crystal  symmetry  case  functional  E_f [eV per atom]  lab value
AsGaTe2  R-3m  -  r2SCAN+rVV10  -0.05  -
Ba3La4O9  R3  -  r2SCAN  -3.31  -
Li2OsO4  P-1  -  r2SCAN+rVV10  -1.65  -
Sb2SeSn2Te4  P-3m1  -  HSE06+D3  -0.24  -
AsCTa3  Cmcm  nonmagnetic calculation  r2SCAN  -0.56  -
Tl3ScSe3  P21/m  -  r2SCAN  -1.03  -
Ca2Fe2GaLaO8  Pmc2_1  -  HSE06  -2.54  -
Mg8O32P8PrSr3  P3  -  PBE0  -2.81  -
Al4CoFe3  P4/mmm  nonmagnetic calculation  r2SCAN  -0.19  -
Bi4CaO9  Cmc2_1  -  r2SCAN  -1.43  -
F3Pd  P321  -  r2SCAN  -1.41  F3Pd (R-3): formation enthalpy -482 kJ/mol
SnYZr  P4/nmm  -  r2SCAN+rVV10  -0.73  -
NiVTe2  Pmna  -  r2SCAN+rVV10  -0.40  -
Al16Ba7HoO32  P1  -  r2SCAN0  -3.35  -
Mg33Pt16Sn15  Fmm2  no spin  r2SCAN  -0.60  -
AgCNS  R3m  -  r2SCAN  0.24  AgCNS (C2/c): formation enthalpy 88 kJ/mol, or 0.228 eV/atom (298 K)
N16Ti15V  Im-3m  -  r2SCAN  -1.90  -
NbW  Cmmm  -  r2SCAN  -0.04  -
AlFeHf  Cmcm  -  r2SCAN  -0.38  -
AlInO2  R-3m  -  r2SCAN  -2.39  -
alpha-Dy2S3  -  -  r2SCAN  -2.40  -
Co3Ga2Mn3  Pmmm  -  r2SCAN  -0.21  -
α-O5V2  Pmmn  -  r2SCAN+rVV10  -2.49  formation enthalpy -1551 kJ/mol (orthorhombic, 298 K)
GaIn3Rh4  P4/mmm  -  r2SCAN  -0.56  -